trigonal GeSc<sub>4</sub>Te<sub>7</sub> (P-3m1) was studied in optB88-vdW, where its elastic constant C13 equals 25.78 GPa, its elastic constant C33 equals 65.42 GPa, its elastic constant C44 equals 22.85 GPa, its Poisson's ratio (Hill average) equals 0.257, its longitudinal speed of sound in a polycrystal equals 3.736 km/s and its transverse speed of sound in a polycrystal equals 2.138 km/s.
Within GGA-PBE, trigonal AlInScN<sub>3</sub> (P3m1) is found to have an elastic constant C13 of 87.52 GPa, an elastic constant C33 of 416.6 GPa, an elastic constant C44 of 101.8 GPa, a Poisson's ratio (Hill average) of 0.256, a longitudinal speed of sound in a polycrystal of 7.812 km/s and a transverse speed of sound in a polycrystal of 4.475 km/s.
In experiments on Hf (P63/mmc), the C13 is 66.1 GPa (hcp, single crystal, 298 K, contains 4.1 mass% Zr), the C33 is 196.9 GPa (α, hcp, single crystal, 298 K, adiabatic), the C44 is 55.7 GPa, the Poisson's ratio is 0.26 (hcp), the longitudinal speed of sound is 3.86 km/s (ultrasonic) and the transverse speed of sound is 2000 m/s, or 2 km/s (hcp). hcp Hf was studied in r²SCAN, where its elastic constant C13 equals 67.55 GPa, its elastic constant C33 equals 208.7 GPa, its elastic constant C44 equals 64.23 GPa, its Poisson's ratio (Hill average) equals 0.262, its longitudinal speed of sound in a polycrystal equals 3.861 km/s and its transverse speed of sound in a polycrystal equals 2.192 km/s.
In experiments on Sn (I41/amd), the Poisson's ratio is 0.33 (293 K, annealed) and the transverse speed of sound is 1.67 km/s (293 K, isotropic solid). In experiments on Sn (phase not stated), the longitudinal speed of sound is 3.32 km/s (bulk (plate) velocity). bct Sn (I4/mmm) was studied in PBE+D3(BJ), where its elastic constant C13 equals 46.95 GPa, its elastic constant C33 equals 68.94 GPa, its elastic constant C44 equals 11.72 GPa, its Poisson's ratio (Hill average) equals 0.396, its longitudinal speed of sound in a polycrystal equals 3.012 km/s and its transverse speed of sound in a polycrystal equals 1.251 km/s.
In experiments on Ti (P63/mmc), the C13 is 66 GPa (experimental value quoted from Landolt-Börnstein), the C33 is 180.7 GPa (single crystal, 300 K), the C44 is 46.7 GPa (hcp, single crystal, 298 K), the Poisson's ratio is 0.33 (α (hcp), 293 K), the longitudinal speed of sound is 6070 m/s (298 K) and the transverse speed of sound is 3.2 km/s (293 K). Within GGA-PBEsol, hcp Ti is found to have an elastic constant C13 of 82.09 GPa, an elastic constant C33 of 199.6 GPa, an elastic constant C44 of 41.80 GPa, a Poisson's ratio (Hill average) of 0.332, a longitudinal speed of sound in a polycrystal of 6.123 km/s and a transverse speed of sound in a polycrystal of 3.072 km/s.
trigonal ordered AlAs<sub>0.5</sub>Sb<sub>0.5</sub> (P3m1) was studied in PBEsol+D3, where its elastic constant C13 equals 32.57 GPa, its elastic constant C33 equals 135.4 GPa, its elastic constant C44 equals 26.41 GPa, its Poisson's ratio (Hill average) equals 0.280, its Vickers hardness (empirical estimate) equals 4.935 GPa and its longitudinal speed of sound in a polycrystal equals 5.170 km/s.
rhombohedral AlGaSc<sub>2</sub>N<sub>4</sub> (R3m) was studied in GGA-PBE, where its elastic constant C13 equals 84.13 GPa, its elastic constant C33 equals 461.4 GPa, its elastic constant C44 equals 108.3 GPa, its Poisson's ratio (Hill average) equals 0.247, its longitudinal speed of sound in a polycrystal equals 8.813 km/s and its transverse speed of sound in a polycrystal equals 5.108 km/s.
SnSi4C5 (P3m1) was studied in GFN1-xTB (tight binding), where its elastic constant C13 equals 81.54 GPa, its elastic constant C33 equals 421.4 GPa and its elastic constant C44 equals 92.50 GPa.
Experimentally, HfTiCN (alloy, Fm-3m) has a Poisson's ratio of 0.21 (sound velocity). tetragonal HfTiCN (P4/mmm) was studied in GGA-PBEsol, where its elastic constant C13 equals 106.1 GPa, its elastic constant C33 equals 655.3 GPa, its elastic constant C44 equals 186.5 GPa, its Poisson's ratio (Hill average) equals 0.195, its longitudinal speed of sound in a polycrystal equals 7.459 km/s and its transverse speed of sound in a polycrystal equals 4.590 km/s.
Within GGA-PBEsol, SnSiC2 (P3m1) is found to have an elastic constant C13 of 63.28 GPa, an elastic constant C33 of 417.3 GPa and an elastic constant C44 of 94.30 GPa.
rhombohedral TiSiC<sub>2</sub> (R3m) was studied in GGA-PBEsol, where its elastic constant C13 equals 102.2 GPa, its elastic constant C33 equals 372.2 GPa, its elastic constant C44 equals 23.70 GPa and its Poisson's ratio (Hill average) equals 0.348.
Within GGA-PBEsol, rhombohedral In<sub>3</sub>BiO<sub>6</sub> (R3) is found to have an elastic constant C13 of 101.7 GPa, an elastic constant C33 of 168.7 GPa, an elastic constant C44 of 52.85 GPa, a Poisson's ratio (Hill average) of 0.339, a longitudinal speed of sound in a polycrystal of 5.214 km/s and a transverse speed of sound in a polycrystal of 2.573 km/s.
Within LDA, trigonal GeSe<sub>2</sub> (P-3m1) is found to have an elastic constant C13 of 36.30 GPa, an elastic constant C33 of 30.36 GPa, an elastic constant C44 of 10.79 GPa and a Poisson's ratio (Hill average) of 0.325.